Computed values

formula, space group, case, functional, remark, result, experiment
MgCd2Zn2Te5, #8, "V_Te× defect (next to 1 Mg and 3 Zn), 30 atoms per supercell, pure elements as reference", DFT-LDA, doubtful: it includes the strain energy of another functional's geometry, E_form 3.60 eV, -
W2MoSi6, C2/m, "(001) surface, 8.9 Å film", WC, doubtful: it includes the strain energy of another functional's geometry, surface energy γ 3.06 J/m2, -
Hf2NP, #166, "Hf_i× defect, 28-site supercell", DFT (PBE), -, max. displacement of host atoms 0.584 Å, -
Ruddlesden–Popper Ba3Zr2O7, -, "V_Zr× defect, 24-site supercell", r²SCAN+rVV10, -, net spin magnetic moment per cell 4 μB; maximum spin magnetic moment on a single atom 0.865 μB, -
HfTe2, #164, "atomically thin sheet, 1-layer", r2SCAN meta-GGA, -, DOS within ~0.2 eV of EF 0.226 states/eV per atom, -
ilmenite NaSbO3, R-3, -, MACE-MPA-0+D3(BJ) (machine-learned potential), -, average volume per atom 12.9 A^3/atom, volume = 12.92 Å³/atom (diffraction)
MgCdSSe, #156, "(11-20) surface, 8.3-Å-thick slab", HSE06@PBE, -, ionization potential (IP) 6.91 eV, -
2H-MoTe2, -, "atomically thin sheet, 4-layer stack", r2SCAN meta-GGA, -, CBM depth below vacuum 3.97 eV, "MoTe2 (P63/mmc): electron affinity = 4.14 eV (film, 5.6 nm, UPS valence edge combined with the Tauc gap)"
CaCo2As2, #139, -, DFT (PBE), -, net magnetization 0.26 μ_B/atom, -
ScNbGa2Sb2, Amm2, -, MACE-MPA-0 (machine-learned potential), -, lowest zone-center optical phonon frequency (negative if imaginary) 73.75 cm⁻¹, -
Ru3IrNi2Al6, #99, "Al_Ni× defect (site 2 of 2), 24 atoms per supercell, pure elements as reference", DFT (PBEsol), -, E_form 1.29 eV, -
Zr3SiO8, #65, "Bi_Zr defect (site 2 of 2), 1 in every 6 substituted", AM05, doubtful, net spin magnetic moment per cell 0.333 μB; maximum spin magnetic moment on a single atom 0.052 μB, -
WTe2, -, "V_Te× defect (site 1 of 2) in a sheet, 36-site supercell", DFT (PBE), -, thickness between the outermost atoms 4.200 Å; average outward displacement of the defect's nearest neighbors 0.089 Å; max. displacement of host atoms 0.119 Å, -
Fe2CoNi, #8, "(0 1 0) surface, 6.3-Å-thick slab", r²SCAN+rVV10, -, vacuum work function 4.25 eV, -
ZrTiN2, #166, -, DFT (PBEsol), doubtful: it includes the strain energy of another functional's geometry, heat of formation -1.91 eV/atom, -
Sr2Ca2SiGe, #31, -, DFT (PBEsol), -, effective mass of electrons 0.20 m0, -